DFT results

In the lab, unstrained NW (P-6m2) shows a volume of 10.23 Å³/atom (diffraction). When NW (space group No. 186) ((0001) in-plane biaxial strain of -2.4%) is calculated with SCAN, the mean atomic volume is 11.2 Å3/atom.

We ran DFT (PBE) on ZrTi3N4 (space group Cmmm) (+3% uniaxial strain along [100], other dimensions held) and found that its electronic DOS in a window of about ±0.4 eV centered on the Fermi energy is 0.425 states/eV per atom, its energy difference ΔE with respect to the unstrained lattice is 12.72 meV per atom and its uniaxial stress (+ tensile, − compressive) is 12.84 GPa.

We ran PET-OMat-S (machine-learned potential) on K2PtH4 (space group I4/mmm) (-1.6% uniaxial strain along [100]) and found that its mean atomic volume is 18.6 Å3/atom.

When SnSi3C2Ge2 (space group P3m1) is calculated with SCAN (remark: doubtful: it includes the strain energy of another functional's geometry), the E_f is 0.18 eV per atom.

When Na2Se2Zn (space group No. 72) is calculated with DFT (PBEsol), the hole effective mass mh* harmonically averaged over directions is 0.505 mₑ.

When TaMoS3Se (space group P3m1) (+1% uniaxial strain along [1-100]) is calculated with rev-vdW-DF2, the mean atomic volume is 19.4 Å3/atom.

When a sheet of PdPtS2Se2 (biaxially strained in plane by -0.8%) is calculated with DFT (PBEsol), the electron affinity χ is 4.28 eV.

We ran DFT (PBE) on CoNiSi4 (space group No. 12) and found that its min. Si–1NN distance is 2.298 Å and its maximum distance from Si to its first-shell neighbors is 2.730 Å.

We ran DFT (PBEsol) on As3In7NP3 (space group No. 44) ((001) in-plane biaxial strain of -0.75%) and found that its energy difference ΔE with respect to the unstrained lattice is 0.807 meV per atom and its ⟨σ∥⟩ (tension positive) is -0.656 GPa.

When CGe2Sn3 (space group No. 119) is calculated with DFT (LDA) (remark: without LO-TO splitting), the highest phonon wavenumber at q = 0 (without LO–TO splitting) is 452 cm^-1.

We ran DFT (r2SCAN) on CrNa6O5 (space group No. 63) and found that its highest spin moment of any atom is 2.110 Bohr magnetons.

We ran DFT (PBE) on AlGaN8Sc6 (space group No. 25) and found that its hole effective mass mh* harmonically averaged over directions is 0.389 mₑ.